Sr<sub>2</sub>OTe(1 1 0) surface (Cmcm), 4.1 Å film | PBEsol | electron affinity: 2.05 eV
Ta4W (I4/m) | GAM | calculated electronic band gap: 0.00 eV
Ni3Sn-type AlLa<sub>3</sub> (P6<sub>3</sub>/mmc) | SevenNet-0 (machine-learned potential) | formation enthalpy: -0.22 eV atom⁻¹
InZnPd<sub>2</sub>(1 1 0) surface (Fm-3m), 4.4 Å film | LDA | surface energy per unit area: 1.25 J/m²
PtCu<sub>3</sub>RuTa (R3m) | PBEsol (remark: doubtful: the cell and its end members may not have kept one structure) | E<sub>mix</sub> (ref. TaRuCu<sub>4</sub> and TaRuPt<sub>4</sub>, both F-43m): -47.4 meV per atom
Bi<sub>3</sub>Mg<sub>4</sub> (I-43d), neutral vacant bismuth site, 28-atom cell, Bi-rich | r²SCAN | E<sub>form</sub>: 0.14 eV
SnIrHf(1 1 0) surface (F-43m), 6.7 Å film | HSE06 (remark: doubtful: it includes the strain energy of another functional's geometry) | surface energy per unit area: 1.74 J/m²
Mg2In7 (P-31m), (0001) surface, 21.9 Å film | HSE06 (remark: doubtful: the k-mesh, or the interpolation on it, may be too coarse) | N(E) within ~0.2 eV of E<sub>F</sub>: 0.309 states/eV per atom
RhNb (P4/mmm), substitutional manganese on the niobium site, 1 in 16 | N12 (remark: doubtful: it includes the strain energy of another functional's geometry) | ΔE<sub>sub</sub>: 0.23 eV
Na<sub>2</sub>KCs<sub>3</sub>P<sub>3</sub>H<sub>3</sub> (R3) | PET-MAD-S 1.6+D3(BJ) (machine-learned potential) | Hill-averaged shear modulus G<sub>H</sub>: 10.55 GPa | E<sub>VRH</sub>: 26.05 GPa | maximum phonon frequency at Γ (simulation cell): 2197 1/cm | E<sub>mix</sub> (ref. CsNaPH and CsKPH, both P3m1): -1.051 meV per atom | ν (Hill average): 0.234 | speed of sound (longitudinal, polycrystalline): 3.221 km/s
LuCaNaH<sub>6</sub> (P-6), neutral sodium antisite on the calcium site, 54-atom cell, from the pure elements | PBEsol | E<sub>form</sub>: 3.59 eV
HfCu<sub>2</sub>Se<sub>2</sub>Te (C2/m) | PET-OMat-S (machine-learned potential) | lowest ω<sub>opt</sub>(Γ) (< 0 if imaginary): 41.43 1/cm
Sr5AgZn4 (P4/mmm), (110) surface, 5.4 Å film | r²SCAN (remark: doubtful) | N(E) within ~0.2 eV of E<sub>F</sub>: 0.702 states/eV per atom
Nb<sub>2</sub>BaO<sub>6</sub> (Pbam) | r²SCAN | mean atomic volume: 13.9 A^3/atom; vs observed: Nb2BaO6 (P21/c): volume = 13.86 Å³/atom (diffraction)
SnCu<sub>4</sub>Ni<sub>2</sub>Sb<sub>7</sub> (Pm) | r²SCAN (remark: doubtful: it includes the strain energy of another functional's geometry) | E<sub>mix</sub> (ref. NiCu<sub>2</sub>Sn<sub>4</sub> and NiCu<sub>2</sub>Sb<sub>4</sub>, both R-3m): 50.00 meV per atom
MoTi<sub>4</sub>N<sub>4</sub>(1 0 0) surface (I4/m), 9.9 Å film | r²SCAN | calculated electronic band gap: 0.00 eV
InAu<sub>2</sub>Mg<sub>3</sub> (Pmc2<sub>1</sub>), neutral vacant gold site (next to 1 In and 8 Mg), 24-atom cell, from the pure elements | r²SCAN+rVV10 | E<sub>form</sub>: 1.75 eV
Bi<sub>2</sub>LiK<sub>2</sub>Cs<sub>3</sub> (R-3m) | PBEsol | formation enthalpy: -0.42 eV atom⁻¹
CuNa<sub>2</sub>F<sub>4</sub>(0 1 0) surface (P2<sub>1</sub>/c), 9.2 Å film | LDA | VBM depth below vacuum: 5.48 eV
Sc<sub>4</sub>N<sub>2</sub>Se<sub>3</sub>(0 1 0) surface (C2/m), 5.5 Å film | HSEsol | VBM depth below vacuum: 4.73 eV
AgPdSc(1 0 0) surface (I4mm), 8.5 Å film | mBEEF | work function Φ: 3.68 eV
Al<sub>3</sub>CuNi<sub>2</sub>(1 1 0) surface (P4/mmm), 8.2 Å film | HSE03 | calculated electronic band gap: 0.00 eV
Hf3Ru4Fe (P4/mmm) | PBEsol | lattice constant a: 3.172 Å | unit-cell parameter c: 12.42 Å
CdMgSSe(1 0 0) surface (Pmn2<sub>1</sub>), 8.3 Å film | HSE06 | mean nearest-neighbour distance: 2.462 Å | film thickness measured between the outermost atomic centers: 6.938 Å | shortest interatomic distance: 2.364 Å
Ga<sub>2</sub>In<sub>3</sub>Te<sub>5</sub>(1 1 0) surface (I4/mmm), 12.1 Å film | HSEsol (remark: doubtful: the k-mesh, or the interpolation on it, may be too coarse) | N(E) within ~0.2 eV of E<sub>F</sub>: 0.336 states/eV per atom
TaSc<sub>2</sub>Ba<sub>3</sub>O<sub>9</sub> (P-3m1), neutral barium antisite on the scandium site, 30-atom cell, from the pure elements | PBEsol | E<sub>form</sub>: 5.75 eV
Ga3PAsSb (Pm), Cd substituting for Ga (site 6 of 6), 1 in 12 | SOGGA | ΔE<sub>sub</sub>: 0.81 eV
Al<sub>4</sub>Ba<sub>2</sub>Si<sub>3</sub>Ge (C222), substitutional antimony on the silicon site (5-fold site), 1 in 9 | HSEsol | N(E) within ~0.4 eV of E<sub>F</sub>: 0.293 states/eV per atom
Ba4PdP2 (I-42d), Ir substituting for Pd, 1 in 4 | r²SCAN+rVV10 (remark: doubtful) | M<sub>tot</sub> per cell: 0.000 μB | maximum local spin moment: 0.000 μB
AgCaF<sub>3</sub> (R3c) | SevenNet-l3i5 (machine-learned potential) | mean atomic volume: 16.4 A^3/atom
NbCs<sub>2</sub>SeCl<sub>5</sub>(1 0 0) surface (I4mm), 3.6 Å film | GAM | VBM depth below vacuum: 6.13 eV
Ir<sub>5</sub>Ti<sub>6</sub>(0 1 0) surface (Cmmm), 12.7 Å film | HSE06 | calculated electronic band gap: 0.00 eV